monticellite (CaMgSiO4) (space group Pnma) by HSE06+D3 -> atomic volume 11.8 Å³/atom; vs observed: volume = 12.20 Å³/atom (diffraction)